Calculated properties

When Sr2Cu2CdO2Se2 (space group I4/mmm, #139) (on the lattice of Sr2Cu2ZnO2Se2) is calculated with HSE06 (remark: doubtful), the theoretical energy band gap is 0.75 eV.
When Cu2ZnSiTe4 (space group Aem2) is calculated with PBEsol, the density of states N(E) averaged over approximately E_F ± 0.4 eV is 0.198 states/eV per atom.
When PbWO3 (space group Cmmm, #65) is calculated with SevenNet-0 (machine-learned potential), the bulk modulus B_0 is 154 GPa.
When InAl4P4Sb (space group Imm2, #44) (on the lattice of InAl4P4As) is calculated with HSE06, the theoretical lowest direct bandgap is 1.020 eV.
When PbGe2SSe2 (space group P3m1) is calculated with PET-MAD-S 1.6 (machine-learned potential), the C44 is 30.42 GPa, the isotropic Poisson ratio (VRH) is 0.251, the aggregate compressional wave velocity V_P is 3.238 km s⁻¹, the transverse elastic wave velocity in the polycrystal is 1.866 km s⁻¹ and the Debye temperature derived from elastic moduli is 212.1 K.
We ran PBEsol on MgIrLi2 (space group F-43m, #216) and found that its bulk modulus B_0 is 69 GPa.
When Y2TaNbPb2 (space group P-4m2, #115) is calculated with PBEsol, the enthalpy of formation is -0.23 eV atom⁻¹.
When potassium tantalate (KTaO3) (space group Pm-3m, #221) (-1% biaxial strain in the (110) plane) is calculated with r2SCAN, the theoretical energy band gap is 2.58 eV. As measured, unstrained KTaO3 (perovskite, cubic, Pm-3m) has a band gap of 3.62 eV (286 K, second of two analyses, Faraday effect).
When Ba3SnO5 (space group P-43m, #215) is calculated with rigid-ion Morse (force field) (remark: doubtful: the cell is unstable against strain in DFT), the G_Hill is 16.93 GPa, the E_VRH is 45.75 GPa, the C11 is 62.16 GPa, the C12 is 45.67 GPa, the C44 is 27.30 GPa and the isotropic Poisson ratio (VRH) is 0.351.
When ordered Mg0.375Hg0.625S (space group R3m, #160) (at 2 GPa) is calculated with r2SCAN, the theoretical energy band gap is 0.72 eV.
When pyrite platinum pernitride (-0.8% biaxial strain in the (001) plane) is calculated with WC (remark: doubtful), the hole effective mass (harmonic mean over directions) is 0.274 m_0.
When Ni2Co7 (space group Immm) (on the lattice of Ni2Cu7) is calculated with r²SCAN+rVV10, the magnetization M is 1.62 μ_B/atom.
We ran r2SCAN on zircon-type scandium phosphate (space group I41/amd, #141) (+1.6% uniaxial strain along [100]) (remark: doubtful) and found that its hole effective mass (harmonic mean over directions) is 2.587 m_0.
When 2H-germanium carbide is calculated with LDA, the mean atomic volume is 11.6 Å³ per atom.
When CoNiAgCu (space group Pmm2, #25) (+1% uniaxial strain along [001]) is calculated with PBEsol, the mean atomic volume is 12.3 Å³ per atom.
We ran r2SCAN on Nb2VN3 (space group R32, #155) (+1.6% uniaxial strain along [1-100]) and found that its mean atomic volume is 10.2 Å³ per atom.
When MgCd2HgS4 (space group I-42m) is calculated with PBE0-1/3, the theoretical energy band gap is 3.39 eV.
When URh2Sn2 (space group I4/mmm, #139) is calculated with PBEsol (remark: not the ground state), the mean atomic volume is 20.3 Å³ per atom.
When NiCuIn2Bi4 (space group P3m1, #156) is calculated with PBEsol, the density of states N(E) averaged over approximately E_F ± 0.2 eV is 0.609 states/eV per atom.
We ran rVV10+SOC on uranium nitride chloride (UNCl) (space group P4/nmm, #129) and found that its highest spin magnetic moment among all atomic sites is 1.652 μB and its largest absolute orbital contribution to an atom's magnetic moment is 1.826 μB.
When Pt3PdS8 (space group R-3m) is calculated with r²SCAN+D3(BJ), the theoretical density is 6.695 g/cc, the average nearest-neighbor distance ⟨d_NN⟩ is 2.383 Å, the unit cell dimension a is 7.044 Å, the length of lattice vector c is 16.42 Å and the average distance from the S site to its 3 nearest neighbors is 2.384 Å.
We ran r2SCAN on cubic strontium ferrate(IV) and found that its mean atomic volume is 11.2 Å³ per atom.
When Ca2CrO4 (space group I4/mmm, #139) is calculated with WC, the density of states N(E) averaged over approximately E_F ± 0.2 eV is 0.345 states/eV per atom, the spin polarization ratio near the Fermi energy is 89.54 % and the highest spin magnetic moment among all atomic sites is 1.671 μB.
When stannite-type copper zinc germanium selenide (+2.25% biaxial strain in the (110) plane) is calculated with PBE0-1/3, the mean atomic volume is 22.6 Å³ per atom. In the lab, unstrained Cu2ZnGeSe4 (I-42m) shows a volume of 21.73 Å³/atom (diffraction).